Simulation summary

| crystal | symmetry | case | functional | remark | result | experiment |
|---|---|---|---|---|---|---|
| TaTiAl2 | I4/mmm, #139 | - | PET-OMAD-S (machine-learned potential) | - | lowest zone-center optical phonon frequency (negative if imaginary) 154.4 1/cm | - |
| CaSnF6 | R-3 | - | r2SCAN | doubtful | directionally averaged hole effective mass (harmonic mean) 6.519 mₑ | - |
| Li4ZrS3O | Cmc21, #36 | in the unit cell of Li4GeS3O | RPBE | - | theoretical smallest valence-to-conduction band gap at the same k-point 2.556 eV | - |
| NbMoN2 | P-6m2 | +2% biaxial strain in the (0001) plane | PW91 | - | density of states within about 0.2 eV of the Fermi energy 0.483 states/eV per atom; average vF 3.716 10⁵ m/s; strain energy 16.80 meV per atom; average in-plane stress (tensile positive) 12.35 GPa | - |
| Hf2ZrS4Se2 | - | 2D sheet, ε = +3.2% along the shortest lattice translation, zero transverse strain | HSE06@PBE | - | theoretical energy gap 2.09 eV | - |
| SnGeSeTe | R3m, #160 | -1% biaxial strain parallel to (11-20) | PBE | doubtful: the gap is so narrow that the bands may be inverted | directionally averaged hole effective mass (harmonic mean) 0.144 mₑ | - |
| AlB3N4 | Pmm2, #25 | - | HSE06@PBE | - | theoretical smallest valence-to-conduction band gap at the same k-point 4.662 eV | - |
| FeCo2Ni3 | P2/m, #10 | +1.5% biaxial strain parallel to (001) | LDA | - | cell length a 4.316 Å; cell parameter along the b axis 2.445 Å; lattice parameter c 5.903 Å; mass density 9.330 g cm⁻³; average nearest-neighbor distance 2.400 Å; smallest first-neighbour distance of cobalt 2.398 Å | - |
| elpasolite cesium silver bismuth chloride | - | - | PBE | - | atomic volume 32.8 A^3/atom | volume = 31.43 Å³/atom (293 K, diffraction) |
| Rb2PtSi2 | P-3m1, #164 | - | PBE | doubtful: the gap is so narrow that the bands may be crossed or inverted | theoretical energy gap 0.13 eV | - |
| GeBiSbTe4 | - | 2D sheet | HSE06 | doubtful: the step to a band edge, which was taken from another method's bands, may not hold here | VBM depth below vacuum 5.34 eV | - |
| IrCuAl2 | P4/mmm | -1% biaxial strain in the (100) plane | PBE | - | atomic volume 13.4 A^3/atom | - |
| beta-zinc pyrovanadate | C2/m, #12 | under uniaxial strain of -3.6% in the [100] direction | rSCAN | doubtful | directionally averaged hole effective mass (harmonic mean) 2.960 mₑ | - |
| Nb2Ge | P-3m1, #164 | - | PBEsol | - | theoretical energy gap 0.00 eV | Nb2Ge (phase not stated): band gap = 0 eV (a metal, no gap) |
| InGaSe2 | - | 2D sheet, in-plane uniaxial ε = -1.6%, ⊥ shortest lattice translation | PBE | without LO-TO splitting | highest-frequency Γ mode without LO–TO splitting 263 1/cm | - |
| Mo4SSe7 | Cm, #8 | under uniaxial strain of +0.8% in the [010] direction | GFN1-xTB (tight binding) | doubtful: it relaxed to a cell whose proportions differ from the given one's by over 8% | directionally averaged hole effective mass (harmonic mean) 1.239 mₑ; strain energy 0.478 meV per atom; uniaxial tensile stress (negative in compression) 0.939 GPa | - |
| InGa2AlAs4 | P-4m2, #115 | - | PBE+D3(BJ) | without LO-TO splitting | highest-frequency Γ mode without LO–TO splitting 371 1/cm | - |
| silica (SiO2) | Pna21, #33 | under uniaxial strain of -1.5% in the [001] direction | Tersoff (force field) | - | strain energy 1.010 meV per atom; uniaxial tensile stress (negative in compression) -1.361 GPa | - |
| Mg4Ir10CoNiB4 | P4/m, #83 | -3.6% biaxial strain parallel to (001) | LDA | - | magnetic moment 0.08 μB per atom | - |
| GaBP2 | P-6m2, #187 | - | LDA | - | electron effective mass 0.21 mₑ | - |
| NiO | F-43m | - | HSE06 | - | magnetic moment 1.00 μB per atom | - |
| Ta4Co7Ge6 | Im-3m, #229 | - | PBE | - | C44 97.43 GPa; maximum local spin moment 0.646 μB; VRH Poisson's ratio 0.310; longitudinal wave velocity of the polycrystalline aggregate 5.300 km s⁻¹; shear sound speed (polycrystalline) 2.781 km s⁻¹; Debye temperature ΘD from the average sound velocity 388.1 K | - |
| o-hafnium oxide | Pca21, #29 | - | HSE06@PBE | - | theoretical energy gap 6.23 eV | HfO2 (phase not stated): band gap = 5.9 eV |
| In2NiF4 | I4/mmm, #139 | - | PBEsol | not the ground state | atomic volume 15.9 A^3/atom | - |
| La5Sn3 | P63/mcm | on the lattice of La5Pb3 | SCAN | - | density of states within about 0.4 eV of the Fermi energy 0.934 states/eV per atom | - |
| YAl3N4 | C2/m | on the lattice of YSc3N4 | PBEsol | - | directionally averaged hole effective mass (harmonic mean) 0.410 mₑ | - |
| InAlP2 | R3m | at 8 GPa | PBE0@PBE | - | theoretical energy gap 2.50 eV | Al0.5In0.5P (alloy, F-43m): smallest direct gap = 2.61 eV (film, 6e+17 carriers per cm³, p-type cladding layer in laser structure, photoreflectance) |
| Sc2GeSnO7 | Cm, #8 | - | HSE03 | - | theoretical smallest valence-to-conduction band gap at the same k-point 5.171 eV | - |
| Sn2Ge3Si3 | P3m1, #156 | - | LDA | - | lowest zone-center optical phonon frequency (negative if imaginary) 41.65 1/cm | - |
| W3Mo5N8 | P-3m1, #164 | -3% uniaxial deformation along [1-100], cell otherwise fixed | r2SCAN | - | density of states within about 0.4 eV of the Fermi energy 0.338 states/eV per atom; strain energy 20.32 meV per atom; uniaxial tensile stress (negative in compression) -21.75 GPa | - |
| spinel Ge2SiN4 | - | - | MACE-MPA-0 (machine-learned potential) | - | incompressibility 230 GPa | - |
| Ca3ZnO4 | Pm-3m, #221 | - | PBEsol | doubtful: it includes the strain energy of another functional's geometry | formation enthalpy -2.56 eV atom⁻¹ | - |